r²SCAN gives ordered Al0.2In0.8P0.4Sb0.6 (Cm, no. 8) a theoretical energy gap of 0.27 eV. MACE-MPA-0 (machine-learned potential) predicts that W substituting for Mo in MoNi5 (P-62m) (1 in 6) has a substitutional energy of -0.16 eV. PBEsol gives the Al3Cu2NiHf2Sc (010) surface (Amm2, no. 38) (16.7 Å film) a work function Φ of 3.68 eV. HISS gives YPt2Cu (I4/mmm) a density of states N(E) averaged over approximately EF ± 0.4 eV of 0.256 states/eV per atom. rVV10 gives an isolated sheet of CoMn2O6 (P-31m, no. 162) (2 layers) a theoretical energy gap of 0.00 eV. r²SCAN gives the AgScSrSSe2 (110) surface (Cmcm, no. 63) (11.5 Å film) an E_vac − E_VBM of 5.08 eV. r2SCAN+D3(BJ) predicts that a neutral Ag vacancy defect (Vac_Ag) (site 2 of 5) in Al7Ag5 (Pm, no. 6) (24-atom cell) has a density of states N(E) averaged over approximately EF ± 0.4 eV of 0.311 states/eV per atom. GAM predicts that GaAu2Zr (Fm-3m, no. 225) has a lowest ω_opt(Γ) (< 0 if imaginary) of 98.24 1/cm. PBEsol gives the (001) surface of MgTi4O8 (F-43m) (8.4 Å film) a surface energy per unit area of 0.71 J/m2. PBEsol gives Ag6Pt7 (R-3m, no. 166) a lowest ω_opt(Γ) (< 0 if imaginary) of 25.69 1/cm. PBEsol predicts that a Se-for-Hg substitution (Se_Hg) in wurtzite-stannite HgCu2SiS4 (1 in 4) has a substitutional energy of 1.88 eV. HSE06 gives the (10-11) surface of SrMg2P2O8 (P-3) (11.8 Å film) a theoretical direct gap Eg,dir of 6.018 eV. HISS gives the ordered Mg0.5Zn0.5O (100) surface (P-4m2, no. 115) (11.3 Å film) a theoretical energy gap of 4.38 eV. When Mg0.5Zn0.5O (alloy, P63mc) is measured, the band gap is 4.5 eV (film). mBEEF predicts that a neutral Hf vacancy in HfZrV4 (F-43m) (24-atom cell, from the pure elements) has a defect formation enthalpy ΔHf of 3.23 eV. r²SCAN predicts that the CuCo2Ru (100) surface (I-4m2, no. 119) (5.3 Å film) has a density of states N(E) averaged over approximately EF ± 0.2 eV of 0.579 states/eV per atom, a spin polarisation of the electronic states near the Fermi level of -43.77 % and a maximum atom-resolved spin moment of 2.164 μB. r2SCAN+D3(BJ) predicts that an isolated sheet of AsP3 (Cm, no. 8) (1 layer) (remark: doubtful) has an E_vac − E_VBM of 6.27 eV. TM predicts that WN2 (Fm-3m) has a density of states N(E) averaged over approximately EF ± 0.4 eV of 0.684 states/eV per atom. PET-OMAD-S (machine-learned potential) predicts that the (001) surface of HfPdSi (Pnma) (7.5 Å film) has a surface energy per unit area of 2.36 J/m2. PBEsol predicts that the Sn2Pb3Se5 (001) surface (Immm, no. 71) (10.7 Å film) has a work function Φ of 4.72 eV. rVV10 predicts that a sheet of ZrSn3Se8 (P2/m) (1 layer) has a cleavage energy Ecl of 0.37 J/m2. HSE06 predicts that the AlGa3Zr3 (001) surface (C2/m, no. 12) (12.6 Å film) (remark: doubtful: it includes the strain energy of another functional's geometry) has a surface energy per unit area of 1.97 J/m2. PBEsol gives P substituting for N in Co3N (P6322) (1 in 6) a density of states N(E) averaged over approximately EF ± 0.4 eV of 1.248 states/eV per atom, a spin polarisation of the electronic states near the Fermi level of -43.83 %, a cell spin magnetic moment of 14.64 μB and a maximum atom-resolved spin moment of 0.911 μB. HSE06 predicts that ordered In0.25Al0.75P0.5As0.5 (P-4m2, no. 115) has a theoretical maximum bandgap in the neighbourhood of the Fermi energy of 1.991 eV and a theoretical energy of the lowest unoccupied state relative to the highest occupied state of 1.991 eV. HSE06 predicts that a S-for-N substitution (S_N) (site 1 of 3) in ScYN2 (C2, no. 5) (1 in 24) has a substitutional energy of 0.14 eV.